Computed values

GW (G0W0 from LDA) run on B1 LiCl, uniaxial [111] strain of +2%, laterally clamped finished: calculated VBM–CBM gap = 8.83 eV [measured: unstrained LiCl (rock salt, Fm-3m): band gap 9.4 eV (mostly low-temperature values)]
LAK run on Ba2ScTaO6 [P4/mmm, no. 123] finished: calculated VBM–CBM gap = 1.59 eV [measured: Ba2ScTaO6 (Fm-3m): band gap 4.66 eV (powder, diffuse reflectance)]
HSE run on GeSc2SeTe3 [Imm2], at 1 GPa finished: calculated VBM–CBM gap = 0.73 eV
HSE run on ZnScAlO4 [Imma] finished: calculated VBM–CBM gap = 5.17 eV
vdW-DF-cx run on AuAgHg2 [Pmm2, no. 25], under biaxial strain of -2.25% in the (001) plane, other dimensions fixed finished: calculated VBM–CBM gap = 0.00 eV
GGA-PBE run on Ga3Al3PAs5 [P3m1] finished: calculated VBM–CBM gap = 0.63 eV
GGA-PBEsol run on ScGaN2 [Fd-3m] finished: calculated VBM–CBM gap = 1.32 eV
r²SCAN run on NbFe3 [Fm-3m, no. 225] finished: calculated VBM–CBM gap = 0.00 eV
HSE06@PBE run on calcite-type InBO3, -0.5% (0001) biaxial strain finished: calculated VBM–CBM gap = 4.70 eV [measured: unstrained InBO3 (calcite type, R-3c): band gap 5.3 eV (powder)]
GW (G0W0 from PBE) run on α-CsCl [Pm-3m], +0.75% biaxial strain in the (111) plane finished: calculated VBM–CBM gap = 7.87 eV [measured: unstrained CsCl (Pm-3m): band gap 8.2 eV]
DFT-LDA run on Cd3SeTe2 [Imm2, no. 44] finished: calculated VBM–CBM gap = 0.54 eV
r²SCAN run on MgW [Cmmm], -3% biaxial strain in the (010) plane, other dimensions held finished: calculated VBM–CBM gap = 0.00 eV
GGA-PBEsol run on ordered Si2.75Ge0.25N4 [P1, no. 1] finished: calculated VBM–CBM gap = 4.30 eV
AM05 run on BaSrZr2O6 [Amm2], -2.4% uniaxial strain along [001] finished: calculated VBM–CBM gap = 3.09 eV
PBE0@PBE run on ordered In0.5Ga0.5AlO3 [R3, no. 146], ordering with R3 symmetry, 88% of pairs unlike finished: calculated VBM–CBM gap = 5.62 eV
rev-vdW-DF2 run on ordered SnSe0.75Te0.25 [P4mm, no. 99], constrained to the Pb4Se3Te lattice finished: calculated VBM–CBM gap = 0.23 eV